Computed values

PdNi2Al (space group P4/mmm), under uniaxial strain of -1.5% in the [001] direction; r2SCAN (remark: without LO-TO splitting); maximum zone-center phonon frequency (no LO-TO splitting): 306 cm^-1
Nb2In (space group I4/mmm); PBEsol (remark: without LO-TO splitting); maximum zone-center phonon frequency (no LO-TO splitting): 199 cm^-1
AgGaSeTe (space group Cc); MACE-MPA-0 (machine-learned potential) (remark: without LO-TO splitting); maximum zone-center phonon frequency (no LO-TO splitting): 207 cm^-1
PdP2O6 (space group Pmna), +3% uniaxial strain along [100]; PBEsol (remark: without LO-TO splitting); maximum zone-center phonon frequency (no LO-TO splitting): 1160 cm^-1
Au8Sn (space group I4/mmm); r2SCAN (remark: without LO-TO splitting); maximum zone-center phonon frequency (no LO-TO splitting): 121 cm^-1
NbHf2SiC4 (space group P3m1); MACE-MPA-0 (machine-learned potential) (remark: without LO-TO splitting); maximum zone-center phonon frequency (no LO-TO splitting): 555 cm^-1
Mg2Zn3CdS2Se4 (space group P1), (100) biaxial strain, ε∥ = -4.5%, ε⊥ = 0; HSE06 (remark: without LO-TO splitting); maximum zone-center phonon frequency (no LO-TO splitting): 408 cm^-1
Cd2Al2Se5 (space group P-3m1); HSE06+D3 (remark: without LO-TO splitting); maximum zone-center phonon frequency (no LO-TO splitting): 473 cm^-1
HgCd4SeTe4 (space group R3m), ε_biax = -0.75% in the (0001) plane; r2SCAN (remark: without LO-TO splitting); maximum zone-center phonon frequency (no LO-TO splitting): 183 cm^-1
kesterite Cu2ZnSnSe4, ε_biax = +1% in the (001) plane; r2SCAN (remark: without LO-TO splitting); maximum zone-center phonon frequency (no LO-TO splitting): 222 cm^-1 [experimental value: unstrained Cu2ZnSnSe4 (I-4): highest zone-centre phonon = 236 cm⁻¹ (powder, Raman)]
Se2Br (space group C2/m); PET-MAD-S 1.6+D3(BJ) (machine-learned potential) (remark: without LO-TO splitting); maximum zone-center phonon frequency (no LO-TO splitting): 245 cm^-1
CaSF (space group C2/m), lattice fixed to that of BaSF; SOGGA (remark: without LO-TO splitting); maximum zone-center phonon frequency (no LO-TO splitting): 478 cm^-1